formula	symmetry	case	functional	remark	result	experimental value
orthorhombic Zr2TiRh3	Immm	-	r²SCAN	-	a-axis length 3.185 Å; cell length b 4.343 Å; c 14.75 Å; theoretical density 8.773 g/cm3; average nearest-neighbour interatomic distance 2.658 Å; shortest center-to-vertex distance in the Ti coordination polyhedron 2.593 Å	-
K3Na2AuO2Te	P-4m2	-2% biaxial strain in the (001) plane	HSE06	-	a-axis length 5.032 Å; c 9.318 Å; theoretical density 3.658 g/cm3; average nearest-neighbour interatomic distance 2.465 Å; shortest center-to-vertex distance in the O coordination polyhedron 1.996 Å; maximum first-shell O–neighbour separation r_max 1.996 Å	-
monoclinic C4H4N8O2	P21/c	at 4.5 GPa	r2SCAN+D3(BJ)	-	a-axis length 7.361 Å; cell length b 6.114 Å; c 7.277 Å; theoretical density 2.145 g/cm3; average nearest-neighbour interatomic distance 1.168 Å; shortest center-to-vertex distance in the C coordination polyhedron 1.071 Å	C4H4N8O2 (P21/c): a = 7.581, b = 6.325, c = 7.891 Å (single crystal, 153 K, single-crystal X-ray diffraction, on the paper's own axes)
Fe3CoSi4	R3	+3.6% biaxial strain in the (0001) plane	GGA-PBEsol	-	a-axis length 6.446 Å; c 7.493 Å; theoretical density 6.261 g/cm3; average nearest-neighbour interatomic distance 2.294 Å; shortest center-to-vertex distance in the Fe coordination polyhedron 2.314 Å; maximum first-shell Fe–neighbour separation r_max 2.813 Å	-
stannite Cu2ZnGeSe4	I-42m	at 1 GPa	r²SCAN	-	a-axis length 5.554 Å; c 11.14 Å; theoretical density 5.614 g/cm3; average nearest-neighbour interatomic distance 2.395 Å; shortest center-to-vertex distance in the Cu coordination polyhedron 2.381 Å; maximum first-shell Cu–neighbour separation r_max 2.381 Å	Cu2ZnGeSe4 (stannite, I-42m) at ambient pressure: a = 5.61, c = 11.047 Å (300 K); Cu2ZnGeSe4 (tetragonal stannite, I-42m) at ambient pressure: density = 5.54 g/cm³ (calculated from X-ray cell)
rhombohedral Sr2SiGeH12	R-3m	+1.2% biaxial strain in the (0001) plane	HSE06	-	a-axis length 6.761 Å; c 12.48 Å; theoretical density 2.904 g/cm3; average nearest-neighbour interatomic distance 1.744 Å; shortest center-to-vertex distance in the Si coordination polyhedron 1.596 Å; maximum first-shell Si–neighbour separation r_max 1.596 Å	-
cubic Ru7Al	Fm-3m	-	r²SCAN	-	a-axis length 7.586 Å; theoretical density 11.18 g/cm3; average nearest-neighbour interatomic distance 2.682 Å; shortest center-to-vertex distance in the Ru coordination polyhedron 2.682 Å; maximum first-shell Ru–neighbour separation r_max 2.682 Å	-
trigonal ZrTa2SiC4	P3m1	-	r²SCAN	-	a-axis length 3.360 Å; c 11.16 Å; theoretical density 8.053 g/cm3; average nearest-neighbour interatomic distance 2.013 Å	-
orthorhombic CoPdNi3	Imm2	-	GGA-PBEsol	-	a-axis length 2.541 Å; cell length b 3.509 Å; c 12.69 Å; theoretical density 10.02 g/cm3; average nearest-neighbour interatomic distance 2.426 Å; shortest center-to-vertex distance in the Co coordination polyhedron 2.386 Å	-
monoclinic Au2Co2TeO6	C2/m	+4.5% biaxial strain in the (010) plane	r²SCAN	-	a-axis length 5.589 Å; cell length b 9.013 Å; c 6.621 Å; theoretical density 7.543 g/cm3; average nearest-neighbour interatomic distance 2.005 Å; shortest center-to-vertex distance in the Te coordination polyhedron 1.928 Å	-
tetragonal Fe4Co5	I4/mmm	-	r²SCAN	-	a-axis length 8.499 Å; c 2.829 Å; theoretical density 8.419 g/cm3; average nearest-neighbour interatomic distance 2.443 Å	-
trigonal La2STeH2	P-3m1	-	GGA-PBEsol	-	a-axis length 4.099 Å; c 8.039 Å; theoretical density 6.239 g/cm3; average nearest-neighbour interatomic distance 2.608 Å	-
triclinic C4H12I4N2	P-1	at 3 GPa	HSE06	-	a-axis length 6.364 Å; cell length b 7.158 Å; c 7.818 Å; theoretical density 3.508 g/cm3; average nearest-neighbour interatomic distance 1.359 Å; shortest center-to-vertex distance in the C coordination polyhedron 1.084 Å	C4H12I4N2 (P-1): a = 6.515, b = 7.495, c = 8.13 Å (single crystal, 295 K, single-crystal X-ray diffraction, on the paper's own axes)
tetragonal SrCuO2	-	-	r²SCAN	-	a-axis length 3.906 Å; c 3.449 Å; theoretical density 5.780 g/cm3; average nearest-neighbour interatomic distance 2.116 Å; shortest center-to-vertex distance in the O coordination polyhedron 1.953 Å; maximum first-shell O–neighbour separation r_max 1.953 Å	a = 3.925 Å (synthesised at high pressure and temperature); SrCuO2 (Cmcm): density = 5.32 g/cm³ (single crystal, X-ray density)
Mo5Ni2	C2/m	-	r²SCAN	-	a-axis length 12.45 Å; cell length b 2.601 Å; c 6.732 Å; theoretical density 9.901 g/cm3; average nearest-neighbour interatomic distance 2.590 Å; β angle of the conventional unit cell 113.2 °	-
rhombohedral Ga7N3As4	R3m	-	r²SCAN	-	a-axis length 3.670 Å; c 63.23 Å; theoretical density 5.603 g/cm3; average nearest-neighbour interatomic distance 2.155 Å; shortest center-to-vertex distance in the N coordination polyhedron 1.926 Å; maximum first-shell N–neighbour separation r_max 2.187 Å	-
Mn3Si2Te6	P-31c	-	GGA-PBEsol	not the ground state	a-axis length 6.908 Å; c 13.45 Å; theoretical density 5.894 g/cm3; average nearest-neighbour interatomic distance 2.570 Å; shortest center-to-vertex distance in the Mn coordination polyhedron 2.789 Å; maximum first-shell Mn–neighbour separation r_max 2.849 Å	a = 7.029, c = 14.255 Å
tetragonal Ba2Lu2O5	P4/mmm	-	HSE06	-	a-axis length 4.311 Å; c 8.357 Å; theoretical density 7.531 g/cm3; average nearest-neighbour interatomic distance 2.306 Å	-
ε-Ag3Sn	-	-	r²SCAN	-	a-axis length 4.844 Å; cell length b 6.005 Å; c 5.183 Å; theoretical density 9.744 g/cm3; average nearest-neighbour interatomic distance 2.954 Å; minimum nearest-neighbour distance for Sn 2.970 Å	a = 2.99, c = 4.81 Å (on the paper's own axes), density = 9.83 g/cm³ (aged filings)
hexagonal W2N3	-	-	r2SCAN+D3(BJ)	-	a-axis length 2.888 Å; c 15.39 Å; theoretical density 12.24 g/cm3; average nearest-neighbour interatomic distance 2.045 Å; shortest center-to-vertex distance in the W coordination polyhedron 2.002 Å; maximum first-shell W–neighbour separation r_max 2.215 Å	a = 2.89, c = 15.286 Å
trigonal GeC	P3m1	at 5 GPa	r²SCAN	-	a-axis length 3.201 Å; c 13.11 Å; theoretical density 6.039 g/cm3; average nearest-neighbour interatomic distance 1.961 Å; shortest center-to-vertex distance in the Ge coordination polyhedron 1.961 Å; maximum first-shell Ge–neighbour separation r_max 1.971 Å	-
orthorhombic Hf4Co2NiPd	Pmm2	-	r²SCAN	-	a-axis length 3.213 Å; cell length b 4.147 Å; c 19.59 Å; theoretical density 12.69 g/cm3; average nearest-neighbour interatomic distance 2.623 Å	-
tetragonal Mn2Mo3Pt2Ni3	P4/mmm	-1% biaxial strain in the (110) plane	GGA-PBEsol	-	a-axis length 2.679 Å; c 18.26 Å; theoretical density 12.22 g/cm3; average nearest-neighbour interatomic distance 2.566 Å; shortest center-to-vertex distance in the Mo coordination polyhedron 2.586 Å; maximum first-shell Mo–neighbour separation r_max 2.772 Å	-
monoclinic PtTa2Te6	C2/m	at 0.5 GPa	r2SCAN+D3(BJ)	-	a-axis length 17.15 Å; cell length b 3.624 Å; c 8.033 Å; theoretical density 9.126 g/cm3; average nearest-neighbour interatomic distance 2.718 Å; shortest center-to-vertex distance in the Te coordination polyhedron 2.664 Å	-
tetragonal Ta4RuFe3	P4/mmm	-	r²SCAN	-	a-axis length 4.370 Å; c 6.193 Å; theoretical density 13.93 g/cm3; average nearest-neighbour interatomic distance 2.670 Å	-
rhombohedral Ag2SnCl6	R-3	-2% biaxial strain in the (0001) plane	r2SCAN+D3(BJ)	-	a-axis length 6.511 Å; c 17.16 Å; theoretical density 4.326 g/cm3; average nearest-neighbour interatomic distance 2.482 Å; shortest center-to-vertex distance in the Cl coordination polyhedron 2.449 Å; ε⊥ (normal to the (0001) plane) 1.264 %	-
monoclinic Sr2RuFeO6	C2/m	-	GGA-PBEsol	-	a-axis length 9.443 Å; cell length b 5.455 Å; c 5.496 Å; theoretical density 6.176 g/cm3; average nearest-neighbour interatomic distance 2.045 Å; β angle of the conventional unit cell 125.6 °	-
trigonal Hf2TiSe3Te3	P3m1	-	r2SCAN+D3(BJ)	-	a-axis length 3.783 Å; c 19.45 Å; theoretical density 7.061 g/cm3; average nearest-neighbour interatomic distance 2.720 Å	-
TaCo2	Fd-3m	no spin	GGA-PBEsol	-	a-axis length 6.636 Å; theoretical density 13.59 g/cm3; average nearest-neighbour interatomic distance 2.481 Å	TaCo2 (C15, Fd-3m): a = 6.752 Å; TaCo2 (α, MgZn2 type, P63/mmc): density = 12.73 g/cm³ (X-ray density, X-ray diffraction)
orthorhombic W5Ag3	Cmm2	-	r²SCAN	-	a-axis length 3.145 Å; cell length b 4.442 Å; c 18.71 Å; theoretical density 15.79 g/cm3; average nearest-neighbour interatomic distance 2.721 Å	-
tetragonal HfTiCoIn	P4mm	+1% uniaxial strain along [110]	GGA-PBEsol	-	a-axis length 2.988 Å; c 7.513 Å; theoretical density 9.902 g/cm3; average nearest-neighbour interatomic distance 2.673 Å; shortest center-to-vertex distance in the Co coordination polyhedron 2.487 Å; maximum first-shell Co–neighbour separation r_max 2.988 Å	-
CoRuP2	P21/m	+1% uniaxial strain along [010]	r²SCAN	-	a-axis length 5.185 Å; cell length b 3.365 Å; c 5.775 Å; theoretical density 7.316 g/cm3; average nearest-neighbour interatomic distance 2.261 Å; shortest center-to-vertex distance in the Co coordination polyhedron 2.227 Å	-